First-principles data

Formula & Space group & Case & measured & Theory & Remark & Result \\
\hline
MoNa$_3$O$_3$F$_3$ & No. 146 & - & - & r²SCAN0 & - & computed band gap 6.63 eV \\
W$_2$BaS$_6$ & No. 12 & - & - & PET-MAD-S 1.6 (machine-learned potential) & - & bulk modulus 54 GPa \\
V2NbSb & Ama2 & - & - & TM & - & density of states within about 0.2 eV of the Fermi level 0.619 states/eV per atom \\
GaCuAgIr & No. 216 & - & - & PET-OMAD-S (machine-learned potential) & - & volume 13.8 Å³ per atom \\
Mg4AuTl & I422 & - & - & LDA (VWN) & - & density of states within about 0.2 eV of the Fermi level 0.346 states/eV per atom \\
As$_4$S$_7$ & No. 2 & - & - & rVV10 & - & volume 24.7 Å³ per atom \\
Al$_6$CuAg & No. 65 & - & - & PET-OMAD-S (machine-learned potential) & without LO-TO splitting & highest zone-center phonon frequency 321 cm⁻¹ \\
NiPtAl4 & P4/mmm & - & - & r²SCAN & doubtful & highest zone-centre vibration of the computed cell 360.7 cm⁻¹ \\
Al$_3$Pt$_2$ & No. 139 & - & - & MS2 & - & density of states within about 0.2 eV of the Fermi level 0.247 states/eV per atom \\
ZnHg$_2$SeTe$_2$ & No. 8 & - & - & GGA-PBEsol & - & lowest optical phonon at the zone centre (negative if imaginary) 23.52 cm⁻¹; mean lattice thermal conductivity at 300 K 1.433 W/(m K); mean lattice thermal conductivity at 300 K with a single isotope of each element 1.437 W/(m K) \\
kotulskite (palladium monotelluride) & No. 194 & - & resistivity 61.7 μΩ cm (NiAs-type hexagonal, single crystal, 300 K, four-probe resistivity) & r²SCAN & - & resistivity at 300 K 29.5 μΩ cm \\
BiMgBaBr & No. 166 & - & - & PET-OMAD-S (machine-learned potential) & - & elastic constant C44 19.96 GPa; Poisson's ratio (Hill average) 0.279; longitudinal speed of sound in a polycrystal 3.033 km/s; transverse speed of sound in a polycrystal 1.679 km/s; elastic Debye temperature 170.6 K \\
ordered CsMg$_{0.5}$Zn$_{0.5}$AgSe$_2$ & No. 21 & - & - & HSE & doubtful: it includes the strain energy of another functional's geometry & energy of mixing from CsMgAgSe2 and CsZnAgSe2 in the Cmme structure -1.643 meV/atom \\
ordered Sc$_{0.25}$Ga$_{0.5}$Al$_{0.25}$N & No. 156 & (0001) biaxial strain, ε = -4.5% & - & LDA & - & computed band gap 2.17 eV \\
ordered KLiSe$_{0.5}$Te$_{0.5}$ & No. 99 & +2.4% strain along [110], no Poisson relaxation & - & r²SCAN+D3(BJ) & without LO-TO splitting & highest zone-center phonon frequency 351 cm⁻¹ \\
GaZnRhMg & No. 216 & - & - & r²SCAN & - & density 7.452 g/cm³; mean distance to the nearest neighbour 2.668 Å; lattice constant a 6.161 Å; mean distance from the Zn site to its 8 nearest neighbours 2.668 Å \\
PbSnS3 & C2/m & - & - & vdW-DF-cx & - & lowest optical phonon at the zone centre (negative if imaginary) -58.11 cm⁻¹ \\
HfZr2 & P6/mmm & - & - & PET-OMat-S (machine-learned potential) & - & volume 22.8 Å³ per atom \\
Mg3PtAl3Si2 & P-62m & - & - & HSE & - & density of states within about 0.2 eV of the Fermi level 0.201 states/eV per atom \\
HfRbCsCl$_2$I$_4$ & No. 8 & - & - & GGA-PBEsol & - & mean electronic relative permittivity 3.989; long-wavelength refractive index (mean over directions) 1.997 \\
RaPbTeO6 & P312 & - & - & GGA-PBEsol & - & formation energy -1.53 eV per atom \\
RuWHfC & No. 187 & - & - & GGA-PBEsol & - & elastic constant C33 517.0 GPa; elastic constant C44 92.09 GPa; Poisson's ratio (Hill average) 0.305; longitudinal speed of sound in a polycrystal 5.395 km/s; transverse speed of sound in a polycrystal 2.859 km/s; elastic Debye temperature 398.9 K \\
In$_2$AlSr$_3$ & No. 123 & - & - & r²SCAN & - & Drude plasma energy (mean over directions) 5.359 eV; Drude plasma energy (in the basal plane) 5.447 eV; Drude plasma energy (along c) 5.180 eV; resistivity times mean free path, ρλ (mean over directions) 14.56 10⁻¹⁶ Ω m²; resistivity times mean free path, ρλ (in the basal plane) 14.27 10⁻¹⁶ Ω m²; resistivity times mean free path, ρλ (along c) 15.19 10⁻¹⁶ Ω m² \\
Hf$_2$N$_2$S & No. 71 & - & - & r²SCAN & - & energy relative to the P63/mmc structure 40.23 meV/atom \\
Ga$_3$GdO$_6$ & No. 146 & -1.2% uniaxial strain parallel to [0001] & - & HSE & - & largest spin moment on one atom 6.911 μB; energy relative to the unstrained cell 1.059 meV/atom; uniaxial stress, positive in tension -2.635 GPa \\
Cu$_2$NiSc$_3$ & No. 123 & - & - & GGA-PBEsol & - & resistivity at 300 K 20.5 μΩ cm \\
ordered Zr$_2$PSe$_{1.5}$S$_{0.5}$ & No. 6 & - & - & HSE03+SOC & - & density of states within about 0.4 eV of the Fermi level 0.278 states/eV per atom \\
zirconium monosulfide & No. 129 & (001) biaxial strain, ε = -1% & unstrained ZrS (P4/nmm): volume 19.88 Å³/atom (diffraction) & PET-MAD-S 1.6 (machine-learned potential) & doubtful: it relaxed to a cell whose proportions differ from the given one's by over 8% & volume 18.5 Å³ per atom \\
ordered Ba$_{0.5}$Sr$_{0.5}$Ge$_2$Sb$_2$ & No. 10 & - & - & vdW-DF3-opt1 & - & volume 28.8 Å³ per atom \\
Hf2NbC3 & P-3m1 & - & - & GGA-PBEsol & - & elastic constant C33 516.8 GPa; elastic constant C44 222.7 GPa; Poisson's ratio (Hill average) 0.199; longitudinal speed of sound in a polycrystal 6.923 km/s; transverse speed of sound in a polycrystal 4.242 km/s; elastic Debye temperature 612.8 K \\
Pt$_2$Ti$_2$GeC & No. 160 & - & - & rev-vdW-DF2 & - & volume 16.2 Å³ per atom \\
PdGeS$_4$ & No. 10 & - & - & HSE & - & mean electron effective mass 0.36 electron masses \\